[DFT-r2SCAN] Sr2AgCuSe4 (space group No. 12): ΔH_f = -1.13 eV/atom
[HSE06+D3(BJ)] TiMoSSe3 (space group No. 156): computed band gap = 0.00 eV
[DFT-PBEsol] TaSi2C3 (space group P63mc): electrical resistivity at 300 K = 97.5 micro-ohm cm
[DFT-HSE06] BaAgAuSe2 (space group No. 67), on the lattice of BaAgAuS2: computed band gap = 1.19 eV
[DFT-r2SCAN] ZnSiN2 (space group No. 122): crystal density = 4.931 g/cm3, mean nearest-neighbour (NN) spacing = 1.819 Å, lattice constant a = 4.441 Å, unit-cell edge length c = 8.299 Å, mean Zn-site bond distance (CN = 4) = 2.039 Å
[DFT-HSE06] ZnScZr2 (space group No. 99): computed band gap = 0.00 eV
[MS1] AlB2N3 (space group No. 115), at 3 GPa: computed E_g (direct) = 3.967 eV
[DFT-r2SCAN] HfZrTi2Ni4Ge4 (space group No. 6), +1.12% shear strain between [010] and [001]: energy difference ΔE with respect to the unstrained lattice = 0.565 meV atom⁻¹, shear stress σ_s = 1.030 GPa
[DFT-r2SCAN] Ru2Ge3 (space group No. 116): lattice constant a = 5.737 Å, unit-cell edge length c = 9.274 Å, crystal density = 9.141 g/cm3, mean nearest-neighbour (NN) spacing = 2.412 Å, distance from ruthenium to the closest atom in its first coordination shell = 2.388 Å, longest Ru–X distance (X = first-shell neighbor) = 2.712 Å; vs lab value: a = 5.709 Å (tetragonal Ru2Si3 type, x-ray diffraction); Ru2Ge3 (orthorhombic, Pbcn): density = 9.23 g/cm³
[PET-MAD-S 1.6+D3(BJ) (machine-learned potential)] GeC2N4 (space group Pn-3m) (remark: without LO-TO splitting): highest phonon wavenumber at q = 0 (without LO–TO splitting) = 2423 1/cm
[HISS] La3CuGe3 (space group No. 44): volume per atom = 25.0 Å3/atom
[DFT-HSE06] CSi7 (space group No. 115) (remark: doubtful): computed E_g (direct) = 0.272 eV
[DFT-r2SCAN] Tl3In2I5 (space group No. 12) (remark: doubtful): m_h* (harmonic average over directions) = 0.405 mₑ
[MACE-MPA-0 (machine-learned potential)] Ba3MgO4 (space group No. 221): K_0 = 71 GPa
[TASK] cubic BAs, +2% uniaxial strain along [001]: computed band gap = 1.42 eV; vs lab value: unstrained BAs (F-43m): band gap = 1.8 eV (approximate value)
[DFT-PBEsol] MgHgTe2 (space group No. 115) (remark: doubtful: two programs disagree under PBEsol): average linear thermal expansion coefficient at 300 K = 3.209 10⁻⁶/K
[DFT (LDA)] B2 RuAl, -0.5% biaxial strain in the (110) plane: volume per atom = 12.9 Å3/atom; vs lab value: unstrained RuAl (Pm-3m): volume = 13.39 Å³/atom (diffraction)
[DFT-PBEsol] Rb2In2PbSn (space group P4mm), +3.6% shear strain between [001] and [110]: computed band gap = 0.00 eV
[PBEsol+D3(BJ)] MgHgSeTe (space group No. 160): ΔH_f = -0.55 eV/atom
[DFT-r2SCAN] α-Sn, +3% biaxial strain in the (001) plane: crystal density = 5.400 g/cm3, mean nearest-neighbour (NN) spacing = 2.875 Å, distance from tin to the closest atom in its first coordination shell = 2.875 Å, longest Sn–X distance (X = first-shell neighbor) = 2.875 Å, out-of-plane strain ε_⊥ for the (001) orientation = -2.849 %; vs lab value: unstrained Sn (grey tin (cubic), Fd-3m): density = 5.81 g/cm³ (293 K, X-ray lattice constants)
[DFT-HSE06] BaRuRhP2 (space group No. 119): K_0 = 101 GPa
[PET-MAD-S 1.6+D3(BJ) (machine-learned potential)] MgAl2O4 spinel: Tr(κ_L)/3 at 300 K = 36.34 W m-1 K-1, average lattice thermal conductivity of the isotopically pure crystal at 300 K = 36.91 W m-1 K-1; vs lab value: thermal conductivity = 15.1 W/(m K) (spinel, ceramic)
[MN15] Ti2N2O (space group No. 139): computed E_g (direct) = 3.797 eV
[SevenNet-0 (machine-learned potential)] RbZn2BO3Cl2 (space group R32): K_0 = 25 GPa
[DFT-PBEsol] Zr3Ta6B2C (space group C2/m): volume per atom = 16.4 Å3/atom
[SCAN+rVV10] CeHI2 (space group P63/mmc) (remark: doubtful: it includes the strain energy of another functional's geometry): ΔH_f = -1.50 eV/atom
[AM05] MnP-type PdSn: average DOS within approximately ±0.2 eV of the Fermi level = 0.237 states/eV per atom
[N12] Co10SiGe (space group No. 44): ΔH_f = -0.21 eV/atom
[DFT-PBEsol] CdMgSeTe (space group No. 24): m_h* (harmonic average over directions) = 0.306 mₑ, G_H = 13.69 GPa, VRH-averaged elastic modulus E = 37.13 GPa, Poisson's ratio from the Hill-averaged bulk and shear moduli = 0.357, polycrystalline longitudinal sound velocity = 3.613 km/s
[DFT-PBEsol] LaBiO2Te (space group No. 107): computed E_g (direct) = 1.246 eV
[DFT-r2SCAN] Pb2ZnSn2S5 (space group No. 166), on the lattice of Pb2CdSn2S5: mean nearest-neighbour (NN) spacing = 2.877 Å, mean Zn-site bond distance (CN = 6) = 2.714 Å
[DFT-HSE06] InFeF6 (space group No. 2), -1.5% uniaxial strain along [11-20], other dimensions held: net spin moment = 0.00 μB per atom